3R-CuGaO2, vanadium dopant on a gallium site, 25% V substitution
functional: r²SCAN
calculated width of the largest electronic gap close to EF: 0.627 eV
calculated energy of the lowest unoccupied state relative to the highest occupied state: 0.627 eV
expt.: undoped CuGaO2 (R-3m): band gap 2.55 eV (powder, optical absorption)

SnGe2Si3N8 in Imm2, O substituting for N (next to 2 Ge and 2 Si), 1 in 16
functional: HSE
calculated width of the largest electronic gap close to EF: 3.344 eV
calculated energy of the lowest unoccupied state relative to the highest occupied state: 0.000 eV

LaAgSeTe in R-3m, no. 166, N_Se, on 1 of 8 sublattice sites
functional: HSE
calculated width of the largest electronic gap close to EF: 2.231 eV
calculated energy of the lowest unoccupied state relative to the highest occupied state: 0.000 eV

InGa5Sb6 in R3, no. 146, As_Sb (site 4 of 4), on 1 of 24 sublattice sites
functional: PBE0
calculated width of the largest electronic gap close to EF: 1.044 eV
calculated energy of the lowest unoccupied state relative to the highest occupied state: 1.044 eV

Ga4Al4Te3Se5 in P3m1, no. 156
functional: OFR2
calculated width of the largest electronic gap close to EF: 0.858 eV
calculated energy of the lowest unoccupied state relative to the highest occupied state: 0.858 eV

La2STe2 in Cmc21
functional: RS-DDH
calculated width of the largest electronic gap close to EF: 1.908 eV
calculated energy of the lowest unoccupied state relative to the highest occupied state: 1.908 eV

Al2SnO5 in Cmcm, no. 63
functional: HSE
calculated width of the largest electronic gap close to EF: 5.187 eV
calculated energy of the lowest unoccupied state relative to the highest occupied state: 5.187 eV

LiCa2ReO6 in C2/m, no. 12, neutral V_Li, supercell size: 40 atoms
functional: PBE0-1/3
remark: doubtful: the k-mesh, or the interpolation on it, may be too coarse
calculated width of the largest electronic gap close to EF: 3.443 eV
calculated energy of the lowest unoccupied state relative to the highest occupied state: 0.000 eV